Calculated properties

At the RPBE level, orthorhombic SnTiCaSrO₆ (space group #25) (remark: doubtful) shows a directionally averaged hole effective mass (harmonic mean) of 1.488 m_e.

According to PBEsol, Nb2VN3 (space group Immm) (at 3 GPa) has an electronic DOS in a window of about ±0.2 eV centered on the Fermi energy of 0.594 states/eV per atom, a spin polarization near EF of 16.71 % and a maximum spin magnetic moment on a single atom of 0.840 μB.

According to optB88-vdW, t-Se has a theoretical smallest direct gap of 0.633 eV. Measurements on it find a smallest direct gap of 1.95 eV (at an unstated temperature).

At the Stillinger-Weber (force field) level, trigonal Zn₃SeTe₂ (space group #156) (remark: without LO-TO splitting) shows a highest-frequency Γ mode without LO–TO splitting of 310 cm^-1.

According to LDA, tetragonal CuNi₂AgAl₄ intermetallic (space group #123) has a mean atomic volume of 13 Å^3/atom.

At the r2SCAN level, Sc3Y2Al3N8 (space group Cm) (-2.4% biaxial strain in the (010) plane) shows a cell length a of 9.697 Å, a length of lattice vector b of 4.612 Å, a lattice parameter c of 9.129 Å, a D_calc of 4.720 g/cm^3, a mean nearest-neighbour (NN) spacing of 2.033 Å and a shortest N nearest-neighbour distance of 1.893 Å.

At the PBEsol level, L10 GaTi (+1.2% uniaxial strain along [001]) shows a mean atomic volume of 15 Å^3/atom.

At the PBE level, orthorhombic scandium lead tantalum oxide ScPb₂TaO₆ (space group #25) (remark: without LO-TO splitting) shows a highest-frequency Γ mode without LO–TO splitting of 721 cm^-1. In the lab, ScPb2TaO6 (Fm-3m) shows a highest zone-centre phonon of 823 cm⁻¹ (single crystal, Raman scattering).

At the r2SCAN level, hexagonal zirconium niobium nitride ZrNbN₂ (space group #187) shows an electronic DOS in a window of about ±0.2 eV centered on the Fermi energy of 0.377 states/eV per atom and a ⟨vF⟩ of 4.265 10⁵ m/s.

According to LDA, SrCaF4 (space group R-3m) has a theoretical bandgap energy of 6.4 eV.

At the PBEsol level, rhombohedral zirconium tantalum niobium nitride Zr₂TaNb₂N₅ (space group #160) (-2.25% biaxial strain in the (0001) plane, other dimensions held) shows a theoretical bandgap energy of 0.0 eV.

At the PBE+D3(BJ) level, monoclinic tin oxide Sn₅O₆ (space group #14) (+1% uniaxial strain along [001]) shows a theoretical smallest direct gap of 1.661 eV.